First-principles data

| Formula | Space group | Case | Functional | Remark | Result | measured |
|---|---|---|---|---|---|---|
| Zr2Zn3Ga3 | Fmmm | - | r2SCAN | - | magnetization M 0.00 Bohr magnetons per atom | - |
| AuNaSn | Pnma, orthorhombic | - | r2SCAN | - | ρ 8.03 g cm⁻³; E_compound − E_competing phases -36 meV/atom; energy of cohesion 2.97 eV atom⁻¹; D(EF) 0.23 per eV per atom | - |
| ReTc₃Zr₂ | P6₃/mmc, hexagonal | - | anisotropic Eliashberg theory in r2SCAN | - | superconducting transition temperature from anisotropic Eliashberg theory with the r2SCAN functional 11.6 K | - |
| Sc2Cl3 | C2/m | - | derived from perturbation theory for the dielectric response (r2SCAN) | - | greatest of the three principal refractive indices 3.11; maximum principal-axis Born charge Z* for Sc 3.61 e | - |
| B₂O₃ | Imm2, orthorhombic | - | r2SCAN | - | ρ 3.14 g cm⁻³; energy of cohesion 6.66 eV atom⁻¹ | B2O3 (amorphous): density = 1.84 g/cm³ (glass, relative density); B2O3 (phase not stated): cohesive energy = 6.18 eV per atom |
| InLuPbS₄ | Pnma, orthorhombic | - | r2SCAN | - | static relative permittivity 52.8 | - |
| NaNbO2 | P63/mmc | - | r2SCAN | without LO-TO splitting | highest phonon wavenumber at q = 0 (without LO–TO splitting) 698 cm^-1 | - |
| K₂O₆S₂ | P321, trigonal | - | r2SCAN | - | ρ 2.28 g cm⁻³; E_compound − E_competing phases 27 meV/atom; energy of cohesion 4.24 eV atom⁻¹ | density = 2.27 g/cm³ (hexagonal) |
| BF₇Pb₂ | P31m, trigonal | - | r2SCAN | - | ρ 6.14 g cm⁻³; E_compound − E_competing phases 83 meV/atom; energy of cohesion 4.52 eV atom⁻¹ | - |
| CaHfRh4Si4 | P4/mmm | - | time-dependent LDA | - | main EELS peak energy (TDDFT) 20.5 eV | - |
| Li5ReO6 | P3112 | - | r2SCAN | - | me* 2.69 mₑ | - |
| AlCdInTe₄ | I-4, tetragonal | - | r2SCAN+rVV10 | - | mean atomic volume 33.5 Å^3/atom | - |
| Al₂LiO₆Ta | R3, rhombohedral | temperature: 300, grain: 20 | Boltzmann equation in PET-MAD, on a structure that the potential relaxed and DFT didn't | - | mean lattice thermal conductivity κL at 300 K (BTE, machine learning potential) 6.78 W m⁻¹ K⁻¹; lattice thermal conductivity along the most conductive direction at 300 K from the Boltzmann transport equation with a machine-learned potential 6.96 W m⁻¹ K⁻¹; lattice thermal conductivity along the least conductive direction at 300 K (BTE, machine-learned potential) 6.41 W m⁻¹ K⁻¹; max-to-min anisotropy ratio of the phonon thermal conductivity at 300 K from BTE calculations with a machine-learned force field 1.09; directionally averaged lattice thermal conductivity κL of the isotopically pure crystal at 300 K from the phonon BTE with an ML potential 6.81 W m⁻¹ K⁻¹; MLIP-BTE average phonon linewidth normalized by frequency at 300 K 1.8 % | - |
| H₂NaPd₇ | Fm-3m, cubic | - | PET-OMAD, quasi-harmonic to first order, on a structure that the potential relaxed and DFT didn't | - | αL (directional avg., 300 K, ML potential) 17.8 ×10⁻⁶ K⁻¹; Grüneisen parameter γ at 300 K (MLIP) 2.69; αV KT (300 K, ML potential) 7.93 MPa/K; linear thermal expansion coefficient along the a axis at 300 K from a machine-learning potential 17.8 ×10⁻⁶ K⁻¹; linear thermal expansion coefficient along the b axis at 300 K from a machine-learned potential 17.8 ×10⁻⁶ K⁻¹; coefficient of linear thermal expansion parallel to c at 300 K (machine learning force field) 17.8 ×10⁻⁶ K⁻¹ | - |
| Ca₃MgN | P6₃/mmc, hexagonal | - | r2SCAN+rVV10 | - | calculated VBM–CBM gap 0.00 eV | - |
| As₂Au₂Ba | I4/mmm, tetragonal | - | r2SCAN | - | flat-surface solar absorptance 51 %; Q_LSP (−ε′/ε″) at 555 nm 0.00; 555 nm reflectivity 45 %; visible light transmittance of a film 10 nm thick 30 %; polarised reflectance contrast ΔR at 555 nm 17 points | - |
| Cl₄NaOTa | C2, monoclinic | - | HSE06 | - | calculated Eg (direct) 4.10 eV | - |
| In₃Ta | I4/mmm, tetragonal | - | r2SCAN | - | ρ 10.55 g cm⁻³; energy of cohesion 3.62 eV atom⁻¹; D(EF) 0.212 per eV per atom | - |
| GeH₆Sr | R-3m, rhombohedral | - | HSE06 | - | calculated VBM–CBM gap 1.52 eV | - |
| Rb2Au3 | Immm | - | r2SCAN+rVV10, for the best-conducting or the mean polarisation | - | ħω_p of the lowest plasmon (most conductive polarisation or polarisation average) 6.62 eV | - |
| Cu₃Se₃TaTe | R3m, rhombohedral | - | r2SCAN+rVV10 | - | enthalpy of formation -0.50 eV atom⁻¹ | - |
| CuRbS | Cmcm, orthorhombic | - | HSE06 | - | enthalpy of formation -0.87 eV atom⁻¹ | - |
| ReZn₆ | Fm-3m, cubic | - | isotropic Eliashberg theory in PBEsol | - | isotropic Eliashberg Tc 0.0 K | - |
| CaCu | Cmcm, orthorhombic | - | r2SCAN | - | minimum directional plasma frequency 4.00 eV; largest principal value of the plasma frequency tensor 6.22 eV; √⟨v_F²⟩ 6.60 10⁵ m/s; ρλ 13.9 10⁻¹⁶ Ω m²; product of bulk resistivity and mean free path along the most favourable axis 9.5 10⁻¹⁶ Ω m²; ρλ along the worst axis 20.3 10⁻¹⁶ Ω m² | - |
| Cs₂O₄U | I4/mmm, tetragonal | temperature: 300 | Boltzmann equation in PET-OMat, on a structure that the potential relaxed and DFT didn't | - | coherence fraction κC/κL at 300 K (MLIP, BTE) 6 %; proportion of heat-carrying phonon scattering due to 4-phonon interactions at 300 K (Peierls-Boltzmann equation, machine-learning force field) 12 %; cutoff MFP giving half of the total lattice thermal conductivity at 300 K by the BTE with a machine-learned force field 9.9 nm | - |
| NaPb₇S₈ | P4/mmm, tetragonal | - | linear response in r2SCAN | - | electron-phonon coupling constant 0.61 | - |
| ZnF2 | C2/m | - | r2SCAN | - | mean atomic volume 12.0 Å^3/atom | ZnF2 (P42/mnm): volume = 11.56 Å³/atom (diffraction) |
| AgTe₂Tm | P-3m1, trigonal | - | r2SCAN's bands with HSE06's correction to the gap (with spin-orbit coupling) | 4f levels left out | calculated energy gap including spin-orbit interaction 0.91 eV | - |
| MoSnTi₂ | Cmcm, orthorhombic | - | r2SCAN | - | mean atomic volume 17.2 Å^3/atom | - |
| La₂O₂Te | I4/mmm, tetragonal | temperature: 300 | Boltzmann equation in PET-MAD, on a structure that the potential relaxed and DFT didn't | - | coherence fraction κC/κL at 300 K (MLIP, BTE) 1 %; proportion of heat-carrying phonon scattering due to 4-phonon interactions at 300 K (Peierls-Boltzmann equation, machine-learning force field) 11 %; cutoff MFP giving half of the total lattice thermal conductivity at 300 K by the BTE with a machine-learned force field 34.4 nm | - |
| Cs₃F₆La | R-3, rhombohedral | - | HSE06 | - | calculated VBM–CBM gap 7.76 eV | - |
| Zn4SI6 | R3 | - | r2SCAN+rVV10 | - | enthalpy of formation -0.71 eV atom⁻¹ | - |